Simulation summary

We ran GW (G₀W₀@r²SCAN) on Li$_2$HgGeS$_2$Se$_2$ (space group Fmm2, No. 42) (lattice parameters set to Li$_2$HgSiS$_2$Se$_2$ values) and found that its computed smallest direct gap is 2.622 eV.
We ran GGA-PBEsol on intermetallic CoNiAgCu (space group Pmm2, No. 25) (uniaxial strain ε = -1% along [001]) and found that its volume is 12.3 Å³ per atom.
We ran rVV10 on ReSTe (space group Cm, No. 8) and found that its volume is 22.3 Å³ per atom. In experiments on ReSTe (F-43m), the volume is 21.19 Å³/atom (diffraction).
When YSc3AlN5 (space group Imm2) is calculated with BEEF-vdW, the formation energy is -1.58 eV per atom.
We ran GGA-PBEsol on Sn$_7$C$_7$Si$_2$ (space group P3m1, No. 156) and found that its density of states within about 0.4 eV of the Fermi level is 0.260 states/eV per atom.
We ran r²SCAN on gold copper silicide (Au$_3$Cu$_4$Si) (space group P4/mmm, No. 123) (at 3 GPa) and found that its density of states within about 0.2 eV of the Fermi level is 0.280 states/eV per atom.
We ran sX-LDA on ordered Hf$_{0.5}$Ti$_{0.5}$F$_3$ (space group Fm$\bar{3}$m, No. 225) and found that its magnetic moment is 0.25 μB per atom.
We ran HISS on intermetallic FeNiCo$_{16}$ (space group C2/m, No. 12) and found that its density of states within about 0.4 eV of the Fermi level is 0.152 states/eV per atom, its spin polarisation near the Fermi level is 25.93 % and its largest spin moment on one atom is 3.446 μB.